DFT results

Sb2STe2 (R-3m), Cd substitutional on Sb, on 1 of 14 sublattice sites by HSE06+D3(BJ) -> calculated largest spacing between adjacent energy levels near the Fermi level 0.584 eV, calculated gap between the highest occupied and lowest unoccupied levels 0.000 eV
SrCaPI (R3m) by DD-RSH-CAM -> calculated largest spacing between adjacent energy levels near the Fermi level 2.715 eV, calculated gap between the highest occupied and lowest unoccupied levels 2.715 eV
copper aluminum ditelluride (I-42d) by revTPSS -> calculated largest spacing between adjacent energy levels near the Fermi level 1.379 eV, calculated gap between the highest occupied and lowest unoccupied levels 1.379 eV [experiment: band gap = 2.06 eV]
ordered W0.25Mo0.75S0.5Te1.5 (Cm) by HSE06 hybrid DFT -> calculated largest spacing between adjacent energy levels near the Fermi level 0.931 eV, calculated gap between the highest occupied and lowest unoccupied levels 0.931 eV